Simulation summary

The (11$\bar{2}$0) face of ordered Sr$_{0.5}$Ca$_{0.5}$AuZn in P$\bar{3}$m1 (film thickness 9.0 Å) was studied in DFT (LDA), where its work function Φ equals 2.62 eV. Within HSE12, a neutral Cu vacancy in BaCu in R$\bar{3}$m (28 atoms/cell) (remark: doubtful: the average over energy may be far from the value at the Fermi level itself, and can even change the other way) is found to have a density of electronic states g(E) within roughly 0.4 eV on either side of the Fermi level of 0.606 states/eV per atom. Within rMS-RPBEl, Fe substituting for V in lacunar spinel V4GaSe8 in F-43m (25% Fe) is found to have a density of electronic states g(E) within roughly 0.4 eV on either side of the Fermi level of 0.390 states/eV per atom, a spin polarisation in the vicinity of the Fermi level of 34.86 %, a total spin magnetic moment of the cell of 3.998 μB and a largest single-site spin moment (m$_{max}$) of 1.233 μB. V substituting for Ti in TiIr2Ga in P4/mmm (1 in 8) was studied in DFT-r2SCAN, where its cell parameter a equals 4.089 Å, its length of lattice vector c equals 3.429 Å, its mean distance between the dopant and its 12 nearest neighbours equals 2.745 Å and its ΔV$_{atom}$/V$_{atom}$ equals -0.236 %. Within PET-MAD-S 1.6 (machine-learned potential), PdSn$_{2}$ in Fm$\bar{3}$m is found to have a longitudinal acoustic velocity (polycrystalline average) of 3.599 km s⁻¹, a transverse elastic wave velocity in the polycrystal of 1.591 km s⁻¹ and a θ$_{D}$^el of 188.3 K. As measured, PdSn2 (tetragonal, I41/acd) has a Debye temperature of 172.2 K (calorimetric, low-temperature heat capacity). Within HSEsol, the (001) face of MgRhIn$_{2}$ in Cmcm (film thickness 4.2 Å) (remark: doubtful) is found to have a density of electronic states g(E) within roughly 0.2 eV on either side of the Fermi level of 0.785 states/eV per atom. MnAu$_{2}$Zn in Fm$\bar{3}$m was studied in MS2, where its net spin moment equals 1.04 Bohr magnetons per atom. In experiments on MnAu2Zn (B2, Pm-3m), the saturation moment per atom is 1.15 μB. The (100) face of ZrTiZnGa in I$\bar{4}$m2 (film thickness 8.3 Å) was studied in r2SCAN+D3(BJ)-ATM, where its computed energy band gap equals 0.00 eV. KTaO3 in Amm2 was studied in DFT-r2SCAN, where its electron band mass equals 0.42 m0. Experiment gives KTaO3 (perovskite, Pm-3m) an electron mass of 0.69 m_e. A neutral Ni vacancy (site 2 of 4) in Ni$_{9}$Zn$_{2}$Sb in P4/mmm (48 atoms/cell) was studied in SOGGA, where its density of electronic states g(E) within roughly 0.4 eV on either side of the Fermi level equals 1.117 states/eV per atom, its spin polarisation in the vicinity of the Fermi level equals -28.31 %, its total spin magnetic moment of the cell equals 8.78 μB and its largest single-site spin moment (m$_{max}$) equals 0.479 μB. Within PET-MAD-S 1.6 (machine-learned potential), MgCd2Sc6In3 in C2/m is found to have an average volume per atom of 22.2 Å3/atom. Within N12, the (100) face of Hf$_{3}$In$_{4}$ in P4/mbm (film thickness 15.2 Å) is found to have a density of electronic states g(E) within roughly 0.2 eV on either side of the Fermi level of 0.994 states/eV per atom. Ta$_{3}$Nb$_{2}$VC$_{6}$ in C2/m was studied in TM, where its density of electronic states g(E) within roughly 0.4 eV on either side of the Fermi level equals 0.398 states/eV per atom. Within HISS, the (101) face of ScNi$_{2}$Ge$_{3}$ in I4/mmm (film thickness 7.7 Å) is found to have a density of electronic states g(E) within roughly 0.2 eV on either side of the Fermi level of 0.384 states/eV per atom. PbSn$_{5}$S$_{6}$ in C2/m was studied in DFT-PBEsol, where its theoretical density equals 5.731 g cm⁻³, its mean NN distance equals 2.853 Å, its cell parameter a equals 7.066 Å, its unit-cell edge length b equals 12.23 Å, its length of lattice vector c equals 7.065 Å and its lattice parameter β (conventional cell) equals 109.5 deg. Within DFT-HSE06, a neutral Ir vacancy (next to 2 Fe, 8 Ir and 2 Pt) in FeIr$_{6}$Pt in P4/mmm (32 atoms/cell) (remark: doubtful) is found to have a total spin magnetic moment of the cell of 14.06 μB.